Within r²SCAN+SOC, K4Zn4As2BiSb (space group I4mm) is found to have a formation energy of -0.5 eV/atom. Within r2SCAN, CuAl3As2Se2 (space group P-4m2) is found to have a formation energy of -0.7 eV/atom. ScGe2 (space group Cmcm) was studied in HSE06 (remark: doubtful: it includes the strain energy of another functional's geometry), where its formation energy equals -0.6 eV/atom. Within RPA@r²SCAN, BaCa2NP (space group P4/mmm) is found to have a formation energy of -0.9 eV/atom. CaFeNiSi2 (space group I-4m2) was studied in r²SCAN-L, where its formation energy equals -0.5 eV/atom. LiZr4In (space group Cmmm) was studied in LDA (remark: doubtful: it includes the strain energy of another functional's geometry), where its formation energy equals -0.1 eV/atom. Pt3SSe5 (space group P31m) was studied in r²SCAN+D3(BJ), where its formation energy equals -0.5 eV/atom. Within PBEsol, YLa2O4Cl (space group P4/mmm) is found to have a formation energy of -3.3 eV/atom. Na2LiCu3Ge6 (space group R32) was studied in PBEsol, where its formation energy equals 0.2 eV/atom. Ni4Sn (space group R-3m) was studied in LDA, where its formation energy equals 0.4 eV/atom. CrCo2Se4 (space group C2/m) was studied in optB88-vdW (remark: doubtful: it includes the strain energy of another functional's geometry), where its formation energy equals -0.3 eV/atom. Within r2SCAN, MgTiO3 (space group P4mm) (remark: doubtful: it includes the strain energy of another functional's geometry) is found to have a formation energy of -3.0 eV/atom. Experimentally, MgTiO3 (R-3) has a formation enthalpy of -1572 kJ/mol (powder, 298 K, quoted from thermochemical tables).